Calculated properties

1. AlBiFe2O6 [R3, No. 146]: r2SCAN0 calculated bandgap 3.9 eV
2. HfZr3O8 [P-4m2], +6.75% shear strain between [001] and [110]: PBEsol calculated bandgap 4.1 eV
3. anti-Ruddlesden–Popper Ca4As2O [I4/mmm, No. 139], -1% uniaxial strain along [001]: HSE06@PBE calculated bandgap 2.0 eV
4. HfSnS4 [P3m1, No. 156]: PBE+D3(BJ) calculated bandgap 1.1 eV
5. Be3MgS3Se [R3m, No. 160]: r2SCANh calculated bandgap 2.5 eV
6. rock-salt LiCl [Fm-3m], -1% uniaxial strain along [111]: HSE06 calculated bandgap 7.6 eV [observed: unstrained LiCl (NaCl structure, Fm-3m): band gap = 9.5 eV (approximate value)]
7. Zn3SSe2 [P3m1, No. 156], +1% uniaxial strain along [1-100]: HSE06@PBE calculated bandgap 2.4 eV
8. rhombohedral perovskite caesium germanium iodide: GW (G0W0@PBE) calculated bandgap 1.6 eV [observed: band gap = 1.63 eV]
9. SnGeO4 [Cmmm]: HSE06 calculated bandgap 2.8 eV
10. ordered Sn0.5Si0.5O2 [C2, No. 5], +3% uniaxial strain along [001], other dimensions held: PBE calculated bandgap 2.5 eV
11. indium gallium zinc oxide [R3m, No. 160]: PBE calculated bandgap 1.3 eV [observed: ZnInGaO4 (R-3m): band gap = 3.27 eV (powder, optical gap)]
12. Ca4InBi [P4mm]: PBE calculated bandgap 0.0 eV